Calculated properties

HSE06@PBE gives TlSe-type thallium indium sulfide (+1.5% shear deformation between [001] and [100]) a theoretical smallest direct gap of 1.422 eV. In the lab, unstrained TlInS2 (layered, C2/c) shows a smallest direct gap of 2.58 eV (10 K, absorption and reflection spectroscopy). HSE06 predicts that Ge$_2$BiSbTe$_5$ (space group R3m) (1.5 GPa) (remark: doubtful: the step to a band edge, which was taken from another method's bands, may not hold here) has a theoretical band gap of 0.27 eV. r2SCAN gives InGaAlP$_3$ (space group Cm) (+1.5% equibiaxial strain in (100), other strain components zero) a mean electron mass of 0.13 electron masses. PBE predicts that InGa2Al2Sb5 (space group R3m) (remark: without LO-TO splitting) has a top optical phonon of 310 cm⁻¹. PBEsol gives a sheet of TiTe2 a density of states within about 0.2 eV of the Fermi level of 0.491 states/eV per atom and a mean in-plane Young's modulus of the sheet of 40.58 N/m. SevenNet-0 (machine-learned potential) gives AgHgO (space group P4/mmm) a volume of 18.3 Å³ per atom. WC gives a 2D sheet of HfSnS$_4$ an electron affinity of 6.33 eV. HSE06@PBE predicts that YNbO4 (space group Cmmm) has a theoretical band gap of 4.30 eV. Measurements on YNbO4 (C2/c) find an optical gap of 4.3 eV (luminescence excitation spectrum).